Computed values

At the DFT-PBE level, orthorhombic ordered Ba0.5Ca0.5TiO3 (Amm2) shows an electron band mass of 0.80 mₑ.
According to DFT-r2SCAN, rock-salt MgS (Fm-3m) (-1.5% biaxial strain parallel to (001)) has a calculated direct gap Eg,dir of 4.556 eV.
When Si (Fd-3m) is measured, the bulk modulus is 99 GPa (experimental reference value). According to DFT-r2SCAN, diamond cubic Si (Fd-3m) has a bulk elastic modulus of 97 GPa.
According to DFT (LDA), Bi4AsO4I (C2/m) has an enthalpy of formation of -0.91 eV per atom.
According to MACE-MPA-0 (machine-learned potential), trigonal CoCuNi (P3m1) has a softest optical mode frequency at q = 0 (negative if unstable) of 105.2 1/cm.
At the SevenNet-0 (machine-learned potential) level, In5N2Sb3 (I-4m2) (remark: doubtful: it relaxed to a cell whose proportions differ from the given one's by over 8%) shows an atomic volume of 26.9 Å3/atom.
According to GLLB-SC, Cs2AgAlF6 (Fm-3m) has an electron band mass of 0.73 mₑ.
According to DFT-PBE, Mo4SSe7 (P3m1) (+0.5% biaxial strain in the (0001) plane) has a mh* (harmonic average over directions) of 1.029 mₑ.
Experimentally, AgSbSe2 (halite, Fm-3m) has a density of 6.6 g/cm³. At the DFT-PBEsol level, trigonal AgSbSe2 (P3m1) shows a density of 5.563 g cm⁻³, an average nearest-neighbor distance of 2.601 Å, a lattice parameter a of 4.680 Å, a c of 6.100 Å and a mean Ag-site bond distance (CN = 4) of 2.716 Å.
At the PET-OMAD-S (machine-learned potential) level, trigonal AlBN2 (P3m1) (biaxially strained by -4.5% in the (0001) plane, cell otherwise fixed) shows an energy relative to the unstrained structure of 68.13 meV per atom and a half-trace of the in-plane stress tensor (compression negative) of -32.63 GPa.
Experiment gives CuZn (Pm-3m) a formation enthalpy of -23.45 kJ/mol, or -0.1215 eV/atom (β′, 298 K). According to DFT-PBEsol, beta′-CuZn has an enthalpy of formation of -0.10 eV per atom.
According to DFT-PBE, a sheet of TaSSe (remark: doubtful) has an E_vac − EF of 5.70 eV.
According to SevenNet-0 (machine-learned potential), rhombohedral HfO6SrTi2 (R32) (at 1.5 GPa) has an atomic volume of 11.6 Å3/atom.
According to DFT (LDA), OsRh3B8 (Amm2) (-0.8% biaxial strain in the (001) plane) has a lattice parameter a of 4.574 Å, a lattice constant b of 5.747 Å, a c of 8.007 Å, a density of 9.236 g cm⁻³, an average nearest-neighbor distance of 1.890 Å and a distance from osmium to the closest atom in its first coordination shell of 2.131 Å.
At the revTPSS level, tetragonal CFeRe2Sn (P4/mmm) (remark: not the ground state) shows a calculated band-gap energy of 0.00 eV.
At the DFT-PBE level, rhombohedral Al7As5P2 (R3m) shows a lattice parameter a of 4.007 Å, a c of 68.70 Å, a density of 3.262 g cm⁻³, an average nearest-neighbor distance of 2.437 Å, a distance from phosphorus to the closest atom in its first coordination shell of 2.387 Å and a longest P–neighbour distance in the first coordination sphere of 2.429 Å.
At the HSE06@PBE level, monoclinic InN2Y (P2_1/m) (+3% biaxial strain parallel to (010)) shows a calculated direct gap Eg,dir of 1.191 eV.
At the DFT-PBE level, monoclinic Ge5Si6 (C2/c) (at 6 GPa) shows a calculated band-gap energy of 0.00 eV.
According to DFT-PBE, hexagonal AlC2GeHf4 (P-6m2) has an atomic volume of 16.3 Å3/atom.
At the DFT-PBE level, orthorhombic MoS9W2 (Cmmm) (at 3 GPa) shows an atomic volume of 26.9 Å3/atom.
At the revTPSS level, FeCoPt (I4mm) (on the lattice of FeCoNi) shows an electronic density of states near the Fermi level (within about 0.2 eV) of 0.981 states/eV per atom, an avg. Fermi velocity vF of 3.419 10⁵ m/s, a spin polarization near EF of -44.27 % and a maximum spin magnetic moment on a single atom of 2.524 μB.
According to rigid-ion Morse (force field), monoclinic ordered Ge0.5Sn0.25Si0.25O2 (Pm) (+1% biaxial strain parallel to (001)) has an atomic volume of 9.8 Å3/atom.
In experiments on Mg2O4Si (Pnma), the volume is 10.37 Å³/atom (295 K, diffraction). At the PET-OMat-S+D3(BJ) (machine-learned potential) level, trigonal Mg2O4Si (P-3m1) shows an atomic volume of 10.5 Å3/atom.
At the rev-vdW-DF2 level, trigonal ordered WSe1.5Te0.5 (P3m1) (under uniaxial strain of -3% in the [11-20] direction) shows a lattice parameter a of 3.347 Å, a c of 13.42 Å, a density of 9.508 g cm⁻³, an average nearest-neighbor distance of 2.567 Å, a distance from tungsten to the closest atom in its first coordination shell of 2.535 Å and a longest W–neighbour distance in the first coordination sphere of 2.728 Å.